{"formula": "ordered ScSe0.75S0.25", "sg": "Pm-3m", "xc": "PET-OMAD-S (machine-learned potential)", "formation energy from the elements [eV/atom]": -1.77}
{"formula": "wurtzite AlN", "sg": "P63mc", "case": "+2% biaxial strain in the (0001) plane", "xc": "PET-OMat-S+D3(BJ) (machine-learned potential)", "mean atomic volume [Å³ per atom]": 10.7, "experimental value": "unstrained AlN (P63mc): volume = 10.43 Å³/atom (diffraction)"}
{"formula": "trigonal dititanium carbide", "sg": "R-3m", "xc": "PBEsol", "resistivity–mean free path product in the basal plane [10⁻¹⁶ Ω m²]": 10.33, "ρ × λ parallel to the c axis [10⁻¹⁶ Ω m²]": 20.14}
{"formula": "Pt2Si (diplatinum silicide)", "sg": "I4/mmm", "xc": "r2SCAN", "electronic density of states near the Fermi level (within about 0.2 eV) [states/eV per atom]": 0.235, "average Fermi velocity [10⁵ m/s]": 11.15, "Drude plasma energy ħω_p averaged over directions [eV]": 7.415, "Drude plasma frequency for light polarized in the basal plane [eV]": 6.199, "Drude plasma energy ħω_p along the c axis [eV]": 9.385, "ρ0λ averaged over transport directions [10⁻¹⁶ Ω m²]": 10.88}
{"formula": "Si4GeC3", "sg": "P-43m", "xc": "LDA", "remark": "doubtful: it includes the strain energy of another functional's geometry", "excess enthalpy over a mechanical mixture of F-43m SiC and F-43m SiGe [meV atom⁻¹]": 398.3}
{"formula": "alpha-tantalum hemicarbide", "case": "under 3 GPa pressure", "xc": "LDA", "electronic density of states near the Fermi level (within about 0.2 eV) [states/eV per atom]": 0.241}
{"formula": "SrCd3O4", "sg": "Pm-3m", "xc": "LDA", "remark": "doubtful", "electronic density of states near the Fermi level (within about 0.4 eV) [states/eV per atom]": 0.034}
{"formula": "rock-salt ZrC", "sg": "Fm-3m", "case": "+3% uniaxial strain along [110], other dimensions held", "xc": "PBE", "electronic density of states near the Fermi level (within about 0.2 eV) [states/eV per atom]": 0.154, "average Fermi velocity [10⁵ m/s]": 5.403, "Drude plasma energy ħω_p averaged over directions [eV]": 3.184, "ρ0λ averaged over transport directions [10⁻¹⁶ Ω m²]": 31.13, "E(ε) − E(0) [meV atom⁻¹]": 15.13, "uniaxial normal stress (compression negative) [GPa]": 11.89}